EuTa2Nb4O16 [Amm2] | PBE+U | largest spin moment on one atom 6.690 μB
bismuth tantalum selenide (BiTaSe4) [P-6m2, no. 187] | WC (remark: doubtful: it includes the strain energy of another functional's geometry) | formation energy -0.34 eV/atom
theta-Al2O3, sheared by +4.5% between the [010] and [100] axes | HSE06@PBE | calculated band gap 6.63 eV; vs experimental value: unstrained Al2O3 (θ, C2/m): band gap = 7.4 eV
potassium lithium tantalum oxide (KLiTa2O6) [R3, no. 146], +1% [0001] uniaxial strain | PBEsol | volume 12.4 Å³/atom
ZrHf3C3Sn [P3m1, no. 156], under an applied pressure of 6 GPa | PBEsol | volume 16.4 Å³/atom
TeMoN3F3 [Cm] | PBE | mean electron effective mass 0.20 m_e
wurtzite AlP [P63mc], +2.25% shear strain between [11-20] and [0001] | AM05 | calculated band gap 1.82 eV; vs experimental value: unstrained AlP (F-43m): band gap = 2.45 eV (300 K, indirect absorption edge)
scandium tantalum oxide (ScTaO4) [Cmmm, no. 65] | r²SCAN (remark: doubtful) | mean electron effective mass 0.87 m_e